DFT (r2SCAN) run on cesium copper carbide (CsCuC2) [P42/mmc] finished: a-axis length = 4.906 Å, c lattice constant = 9.301 Å, theoretical density = 3.270 g/cm^3, mean nearest-neighbour distance = 1.940 Å, distance from cesium to the closest atom in its first coordination shell = 3.437 Å, longest Cs bond length in the first coordination shell = 3.437 Å; vs experiment: a = 4.941 Å (X-ray powder diffraction)
DFT (PBEsol) run on calcite-type ScBO3 [R-3c] finished: a-axis length = 4.765 Å, c lattice constant = 15.22 Å, theoretical density = 3.455 g/cm^3, mean nearest-neighbour distance = 1.531 Å; vs experiment: a = 4.754, c = 15.277 Å (powder, X-ray diffraction at ambient conditions), density = 3.45 g/cm³ (calcite type)
DFT (r2SCAN) run on tantalum tungsten nitride (Ta3W3N4) [P4mm] finished: a-axis length = 3.026 Å, c lattice constant = 12.70 Å, theoretical density = 16.43 g/cm^3, mean nearest-neighbour distance = 2.183 Å
DFT (r2SCAN) run on scandium vanadate [P2/c], -0.8% uniaxial strain along [010] finished: a-axis length = 4.756 Å, unit-cell parameter b = 5.207 Å, c lattice constant = 4.958 Å, theoretical density = 4.359 g/cm^3, mean nearest-neighbour distance = 1.824 Å, distance from scandium to the closest atom in its first coordination shell = 2.098 Å; vs experiment: unstrained ScVO4 (I41/amd): density = 3600 kg/m³
DFT (r2SCAN) run on scandium digermanide [Cmcm], +1.2% uniaxial strain along [001] finished: a-axis length = 3.860 Å, unit-cell parameter b = 14.98 Å, c lattice constant = 3.834 Å, theoretical density = 5.700 g/cm^3, mean nearest-neighbour distance = 2.693 Å, distance from germanium to the closest atom in its first coordination shell = 2.549 Å
DFT (r2SCAN) run on Cd4Hg2S4TeSe [P1], +3% biaxial strain in the (001) plane finished: a-axis length = 7.614 Å, unit-cell parameter b = 7.616 Å, c lattice constant = 7.309 Å, theoretical density = 5.761 g/cm^3, mean nearest-neighbour distance = 2.601 Å, distance from cadmium to the closest atom in its first coordination shell = 2.554 Å
DFT (r2SCAN) run on intermetallic TaAl5 [Cm] finished: a-axis length = 10.32 Å, unit-cell parameter b = 2.913 Å, c lattice constant = 6.671 Å, theoretical density = 5.427 g/cm^3, mean nearest-neighbour distance = 2.774 Å, conventional unit-cell parameter β = 105.4 degrees
DFT (r2SCAN) run on intermetallic Y2Pt3PdGa2 [P3m1] finished: a-axis length = 4.349 Å, c lattice constant = 9.111 Å, theoretical density = 11.23 g/cm^3, mean nearest-neighbour distance = 2.693 Å